Crystal  Space group  Theory  V/N [Å³ per atom]  expt.
K2MnI6  Fm-3m  N12  38.6  -
YZn2Ga2  Fmmm  SOGGA11  19.5  -
orthorhombic Bi2SiO5  Cmc21  SevenNet-0+D3(BJ) (machine-learned potential)  13.9  -
Mg2Zn3S4O  C2  r2SCAN+D3(BJ)-ATM  18.3  -
NaCu2N  P4/mmm  MACE-MPA-0 (machine-learned potential)  17.0  -
Rh2Al3  P-3m1  r²SCAN  15.3  -
ZrNb2Mo2  Cmcm  PET-MAD-S 1.6 (machine-learned potential)  18.1  -
Sn3Se2S4  Cm  rev-vdW-DF2  24.1  -
Nb5VMoMn  Amm2  PBEsol  15.8  -
WVS4  Pmma  r2SCAN+D3(BJ)  17.5  -
Ca2ZnNAs  P21/m  HSE06  19.8  -
WSSe  Pnnm  rev-vdW-DF2  19.3  -
TiIrGe  P-6m2  PBEsol  14.7  -
HfSnO4  I41/amd  HSE06  12.8  -
cubic BAs  F-43m  PET-OMAD-S (machine-learned potential)  13.6  volume 13.63 Å³/atom (diffraction)
BaSrCd4  F-43m  r²SCAN  29.1  -
Mg4SnSe3Te2  Cm  SevenNet-0 (machine-learned potential)  24.5  -
diamond-cubic Ge  Fd-3m  PBEsol  23.0  volume 22.64 Å³/atom (298 K, diffraction)
ordered Ba0.75Ca0.25O  Pm-3m  r²SCAN  19.8  -
CaCuSi2  Cmcm  HSE06  18.5  -
NiAuSn3  P21/c  r2SCAN+rVV10  20.4  -
Sc5Cu4Al  P4/mmm  r²SCAN  17.5  -
Pd2NiTe4  C2/m  PBEsol  21.5  -
K2TeI3Br  Fmm2  PBEsol  40.9  -
Mg2WPd9  P4/mmm  r²SCAN  15.1  -
Co4Rh2Ni5  P1  MACE-MPA-0 (machine-learned potential)  11.7  -
NdCoSb2  P4/nmm  PBEsol+U  22.5  -
Cu2HgSiSeSTe2  Cm  r²SCAN  24.5  -
ordered Ba2Ga3Al4Si0.5Ge0.5  I-42m  SG4  21.9  -
Tl2CdGeSe4  I-42m  r²SCAN  27.9  -
ordered TiCoCuGa0.5Al0.25In0.25  I-42m  SOGGA  12.8  -
ordered LaIr2Si1.75Ge0.25  I-42m  PET-MAD-S 1.6 (machine-learned potential)  17.7  -